Calculations on orthorhombic HfLi2Cs2Se4 (No. 21) with HSE06+SOC yield a computed widest gap in the density of states around EF of 3.562 eV and a computed gap between the highest occupied and lowest unoccupied levels of 3.562 eV.
Calculations on Sb at the Te position (site 4 of 4) in orthorhombic SnHfTe4 (No. 36) (1 out of 24) with HSE06+D3(BJ) yield a computed widest gap in the density of states around EF of 0.273 eV and a computed gap between the highest occupied and lowest unoccupied levels of 0.000 eV.
Calculations on a neutral Te vacancy in rhombohedral Cd2Mg2S3Te (No. 160) (calculated in a cell of 32 atoms) with HSE06 yield a computed widest gap in the density of states around EF of 1.039 eV and a computed gap between the highest occupied and lowest unoccupied levels of 1.039 eV.
With PBEsol, we obtain for a neutral Na interstitial in orthorhombic Na2CsP (No. 59) (calculated in a cell of 32 atoms) a computed widest gap in the density of states around EF of 0.244 eV and a computed gap between the highest occupied and lowest unoccupied levels of 0.000 eV.
With HSE06, we obtain for Se at the S position (site 1 of 3) in orthorhombic Li2B2S5 (No. 63) (1 out of 30) a computed widest gap in the density of states around EF of 3.339 eV and a computed gap between the highest occupied and lowest unoccupied levels of 3.339 eV.
With HSE06, we obtain for neutral Cu in an interstitial position in monoclinic MnCaCsCl6 (No. 5) (calculated in a cell of 27 atoms) a computed widest gap in the density of states around EF of 2.115 eV, a computed gap between the highest occupied and lowest unoccupied levels of 0.777 eV, a net magnetic moment of the simulation cell (spin only) of 15 μB and a largest atomic spin magnetic moment of 4.512 μB.
With PBEsol+U, we obtain for ilmenite-type CuVO3 (R-3) a computed widest gap in the density of states around EF of 1.093 eV and a computed gap between the highest occupied and lowest unoccupied levels of 1.093 eV.
With HSE06, we obtain for P at the O position (site 4 of 4) in monoclinic Al4SrO7 (No. 15) (1 out of 14) a computed widest gap in the density of states around EF of 1.850 eV, a computed gap between the highest occupied and lowest unoccupied levels of 1.850 eV, a net magnetic moment of the simulation cell (spin only) of 1 μB and a largest atomic spin magnetic moment of 0.401 μB. In experiments on Al4SrO7 (C2/c), the optical gap is 5.11 eV (powder, doped with 15% Dy3+, combustion synthesis, UV absorption).
With DSH, we obtain for rhombohedral InAgS2 (No. 160) a computed widest gap in the density of states around EF of 1.874 eV and a computed gap between the highest occupied and lowest unoccupied levels of 1.874 eV. In the lab, InAgS2 (tetragonal chalcopyrite, I-42d) shows a band gap of 1.87 eV.
With HSE06, we obtain for a neutral Rb vacancy (6-fold site) in rhombohedral CaRb4Br6 (No. 167) (calculated in a cell of 44 atoms) (remark: doubtful: the run may have ended in a false, metastable or unconverged electronic or spin state) a computed widest gap in the density of states around EF of 3.934 eV, a computed gap between the highest occupied and lowest unoccupied levels of 1.409 eV and a largest atomic spin magnetic moment of 0.116 μB.
With LC-ωPBE, we obtain for Sn at the In position (site 2 of 4) in monoclinic In4NAs3 (No. 4) (1 out of 16) a computed widest gap in the density of states around EF of 3.154 eV, a computed gap between the highest occupied and lowest unoccupied levels of 3.154 eV, a net magnetic moment of the simulation cell (spin only) of 1 μB and a largest atomic spin magnetic moment of 0.168 μB.
With HSE06, we obtain for Sr2LuNbO6 (P21/c) a computed widest gap in the density of states around EF of 4.874 eV and a computed gap between the highest occupied and lowest unoccupied levels of 4.874 eV.
With r2SCAN, we obtain for Tl at the In position in cubic PtGa2In6O8 (No. 225) (1 out of 12) a computed widest gap in the density of states around EF of 0.822 eV and a computed gap between the highest occupied and lowest unoccupied levels of 0.822 eV.
Calculations on Au at the Li position (site 2 of 2) in hexagonal LiO (No. 194) (dopant: Au, 6.25%) with PBEsol yield a computed widest gap in the density of states around EF of 1.764 eV and a computed gap between the highest occupied and lowest unoccupied levels of 1.764 eV. When undoped LiO (P63/mmc) is measured, the optical gap is 3.0 eV (powder, 295 K, UV/Vis diffuse reflectance).
Calculations on Sr at the Ba position in orthorhombic CuYBaSe3 (No. 63) (1 out of 6) with r2SCAN+D3(BJ) yield a computed widest gap in the density of states around EF of 1.258 eV and a computed gap between the highest occupied and lowest unoccupied levels of 1.258 eV.
With HSE06, we obtain for P at the N position (site 3 of 4) in monoclinic Al6InScN8 (No. 12) (dopant: P, 6.25%) a computed widest gap in the density of states around EF of 1.962 eV and a computed gap between the highest occupied and lowest unoccupied levels of 1.962 eV.